First-principles data

Calculations on the (001) surface of NiWO4 (P2/c) (7.4 Å film) with GGA-PBEsol yield a theoretical band gap of 0.24 eV. Measurements on bulk NiWO4 (monoclinic wolframite, P2/c) find a band gap of 3.0 eV (powder, 300 K, optical absorption). With r²SCAN, we obtain for a sheet of Hf2ZrSe3Te3 (Cm) (2 layers) a theoretical band gap of 0.00 eV. Calculations on L12 NbRu3 (Pm-3m) with GGA-PBEsol yield a theoretical band gap of 0.00 eV. As measured, NbRu3 (phase not stated) has a band gap of 0 eV (a metal, no gap). Calculations on the (100) surface of HfTiO4 (P-421m) (9.5 Å film) with HSE06 yield a theoretical band gap of 4.62 eV. When HfTiO4 (orthorhombic, Pbcn) is measured, the optical gap is 3.42 eV (film, annealed, indirect allowed transition, XPS Hf:Ti 0.38:0.62, optical absorption). Calculations on the (11-20) facet of TaVN2 (P-6m2) (8.5-Å-thick slab) with r²SCAN yield a theoretical band gap of 0.00 eV. Calculations on the (0001) facet of α-quartz SiO2 (P3_221) (7.3-Å-thick slab) with HSE06@PBE yield a theoretical band gap of 5.53 eV. In the lab, bulk SiO2 (quartz, P3121) shows a band gap of 9.0 eV (approximate). Calculations on Pb2ZrTiO6 (P4mm) with mBJ yield a theoretical band gap of 3.12 eV. Calculations on the (11-20) facet of Cs2FI (R-3m) (7.2-Å-thick slab) with HSE06@PBE yield a theoretical band gap of 4.15 eV. With GGA-PBE, we obtain for ZrS2 (P63mc) a theoretical band gap of 0.80 eV. When ZrS2 (C6, P-3m1) is measured, the band gap is 1.68 eV (indirect). Calculations on ordered Mg0.5Zn0.5O (P4/mmm) with GW (G0W0 from PBE) yield a theoretical band gap of 3.48 eV. In experiments on Mg0.5Zn0.5O (alloy, P63mc), the band gap is 4.5 eV (film). With r²SCAN+D3(BJ)-ATM, we obtain for a sheet of MoReS4 (Pm) (1 layer) a theoretical band gap of 0.00 eV. Calculations on ordered Sn0.25Ge0.75O2 (C2/m) with PBE0@PBE yield a theoretical band gap of 3.88 eV.